Formula & Space group & System & Theory & Remark & Result & lab value \\
\hline
CdHg$_4$Se$_6$Zn & Cm & - & r²SCAN & - & formation energy per atom -0.43 eV/atom & - \\
Ge3C & P-4m2 & +2.4% biaxial strain in the (110) plane, other dimensions held & GFN1-xTB (tight binding) & - & D(E) averaged from about 0.2 eV below to about 0.2 eV above E$_F$ 0.025 states/eV per atom; E$_{strain}$ 13.65 meV atom⁻¹; avg. in-plane stress (+ = tension) 4.731 GPa & - \\
Cl$_2$Mn & - & 2D slab, fixed CoCl$_2$ cell & rVV10 & - & EA 4.92 eV & - \\
BrClH$_4$MnO$_2$ & Cm & +0.5% axial strain in the [010] direction & PBE & - & length of lattice vector a 8.354 Å; unit-cell parameter b 8.865 Å; unit cell dimension c 3.854 Å; ρ$_{calc}$ 2.495 g/cc; average distance from each atom to its closest neighbor 1.412 Å; minimum first-shell distance around O 0.992 Å & - \\
bcc Cr & - & - & LAK & - & cell volume per atom 11.7 Å3/atom & volume = 11.99 Å³/atom (diffraction) \\
Zr3Si3N8 & P-6 & - & GLLB-SC & - & computed direct gap E$_g$,dir 4.052 eV & - \\
Co$_2$Hg$_9$K & P6/mmm & +1% axial strain in the [1$\bar{1}$00] direction & PBE & - & D(E) averaged from about 0.4 eV below to about 0.4 eV above E$_F$ 0.728 states/eV per atom; DOS spin polarization near E$_F$ -47.13 %; largest local magnetic moment (spin contribution) 1.311 μ_B; E$_{strain}$ 0.187 meV atom⁻¹; σ (uniaxial, tension positive) 0.233 GPa & - \\
Co$_2$InSb & C2/m & - & PET-OMAD-S (machine-learned potential) & - & cell volume per atom 16.0 Å3/atom & - \\
PbSe$_5$Zn$_4$ & R3m & - & PET-OMAD-S+D3(BJ) (machine-learned potential) & without LO-TO splitting & highest-frequency Γ mode without LO–TO splitting 240 1/cm & - \\
AgTaP2 & R-3m & - & PBEsol & - & D(E) averaged from about 0.2 eV below to about 0.2 eV above E$_F$ 0.342 states/eV per atom; mean magnitude of the group velocity on the Fermi surface 4.047 10⁵ m/s & - \\
Al$_2$Ga$_2$Ni$_7$ & P$\bar{6}$m2 & - & PET-OMat-S (machine-learned potential) & - & cell volume per atom 12.4 Å3/atom & - \\
ordered Ge$_{0.75}$Si$_{0.25}$ & P6$_3$mc & strained +1.5% in shear between [0001] and [1$\bar{1}$00] & Tersoff (force field) & - & E$_{strain}$ 0.807 meV atom⁻¹; stress in shear 0.786 GPa & - \\
Al$_2$BaO$_6$Zr & R32 & - & LDA & - & computed E$_g$ 2.97 eV & - \\
BaF$_2$S$_2$Zr & P4mm & - & PBEsol & - & ρ$_{calc}$ 5.288 g/cc; average distance from each atom to its closest neighbor 2.511 Å; length of lattice vector a 3.761 Å; unit cell dimension c 7.340 Å; mean distance d$_{avg}$ of the 9 nearest atoms from the Ba site 2.911 Å & - \\
Al2AsSb & P3m1 & -3% biaxial strain in the (0001) plane & PET-OMat-S (machine-learned potential) & - & E$_{strain}$ 19.97 meV atom⁻¹; avg. in-plane stress (+ = tension) -4.131 GPa & - \\
coloradoite (HgTe) & - & -0.8% axial strain in the [110] direction & MACE-MPA-0 (machine-learned potential) & - & E$_{strain}$ 0.301 meV atom⁻¹; σ (uniaxial, tension positive) -0.324 GPa & - \\
BrClO$_5$Pb$_3$W & Cmcm & - & r²SCAN & - & cell volume per atom 19.1 Å3/atom & - \\
Cd$_6$Se$_5$Te & P3m1 & - & PBE & - & Hill-averaged shear modulus G$_H$ 13.84 GPa; Hill Young's modulus E$_H$ 37.45 GPa; C11 61.82 GPa; C12 35.76 GPa; C13 29.17 GPa; C33 70.21 GPa & - \\
ordered In$_{0.5}$Ga$_{0.5}$Se & R3m & (0001)-plane biaxial strain: +1% & PET-MAD-S 1.6+D3(BJ) (machine-learned potential) & - & cell volume per atom 27.1 Å3/atom & - \\
anatase-type ZrO2 & I41/amd & -1.5% uniaxial strain along [001] & PBE0@PBE & - & computed direct gap E$_g$,dir 6.792 eV & unstrained ZrO2 (monoclinic, P21/c): smallest direct gap = 5.3 eV (electron energy loss spectroscopy) \\
BiSbSe2Te & - & sheet & r²SCAN & - & lowest zone-center optical phonon frequency (negative if imaginary) 44.25 1/cm & - \\
antifluorite Na$_2$Se & - & +2% biaxial strain in (110), no Poisson relaxation & LDA & doubtful & harmonic mean of the directional hole effective masses 0.701 m_e & - \\
ordered Cd$_{0.5}$Hg$_{0.5}$I$_2$ & P$\bar{4}$m2 & - & PBE+D3 & - & cell volume per atom 41.5 Å3/atom & - \\
Ba$_3$CoNdO$_6$ & R$\bar{3}$c & - & PBE+U & - & cell volume per atom 16.4 Å3/atom & - \\
Pd3IrPt2Ge3 & Pm & +3% biaxial strain in the (010) plane, other dimensions held & r²SCAN & - & D(E) averaged from about 0.2 eV below to about 0.2 eV above E$_F$ 0.310 states/eV per atom; avg. in-plane stress (+ = tension) 10.45 GPa & - \\
O$_8$Ti$_3$W & Cm & - & r²SCAN & - & D(E) averaged from about 0.4 eV below to about 0.4 eV above E$_F$ 0.215 states/eV per atom & - \\
In2Ga2P3As & Pmm2 & +2% uniaxial strain along [100] & PET-OMAD-S (machine-learned potential) & - & E$_{strain}$ 2.604 meV atom⁻¹; σ (uniaxial, tension positive) 1.780 GPa & - \\
ordered Sn$_{0.5}$Ge$_{0.5}$O$_2$ & Cmmm & +0.5% axial strain in the [100] direction & PBE & - & lowest zone-center optical phonon frequency (negative if imaginary) 122.5 1/cm & - \\
Bi2ScAlO6 & P-6m2 & - & PBEsol & - & ρ$_{calc}$ 7.130 g/cc; average distance from each atom to its closest neighbor 2.044 Å; length of lattice vector a 3.573 Å; unit cell dimension c 12.34 Å; mean distance d$_{avg}$ of the 6 nearest atoms from the Bi site 2.363 Å & - \\
NiSnSb & Pbca & - & PBE & - & cell volume per atom 20.7 Å3/atom & - \\
Cd2SSe & P3m1 & +1% uniaxial strain along [0001] & MACE-MPA-0+D3(BJ) (machine-learned potential) & - & lowest zone-center optical phonon frequency (negative if imaginary) 33.61 1/cm & - \\
Ge$_2$O$_6$TaY & Fm$\bar{3}$m & fixed ScGe$_2$TaO$_6$ cell & LDA & - & CBM effective mass 0.27 m_e & - \\